Computed values

HfFe2Al (space group Fm-3m), +2% uniaxial strain along [110] / r²SCAN / net moment 0.92 μB/atom
tetragonal Co3Cu5 (space group P4mm, tetragonal) / PBEsol / net moment 0.60 μB/atom
cubic Cs2RuI6 (space group Fm-3m, cubic), in the unit cell of Rb2RuI6 / PBEsol (remark: doubtful: the smearing may have much effect on the result) / net moment 0.22 μB/atom
hexagonal URhAl (space group P-62m, hexagonal), +0.75% strain applied along the [0001] axis / TM / net moment 0.66 μB/atom; vs experiment: unstrained URhAl (P-62m): saturation moment per atom = 0.35 μB (single crystal, 2 K, SQUID magnetometry)
Fe3Cu3C2 (space group R32) / PBEsol / net moment 0.47 μB/atom
trigonal Mg2HgMnTe4 (space group P3m1, trigonal) / LDA (VWN) (remark: not the ground state) / net moment 0.62 μB/atom
hexagonal Fe6InGaB (space group P-6, hexagonal), ferromagnetic / BEEF-vdW / net moment 1.54 μB/atom
trigonal MnNi3Ga2 (space group P-3m1, trigonal), parallel magnetic moments / PBEsol / net moment 0.63 μB/atom
tetragonal Rb3CrO8 (space group I-42m, tetragonal), in the unit cell of K3CrO8 / PBEsol / net moment 0.08 μB/atom
MnPdPtO6 (space group P-31c), spins ferromagnetic / rev-vdW-DF2 / net moment 0.33 μB/atom
Heusler CeAg2In / r²SCAN / net moment 0.17 μB/atom
orthorhombic Cu3Co2PtNi2 (space group Fmmm, orthorhombic) / r²SCAN / net moment 0.68 μB/atom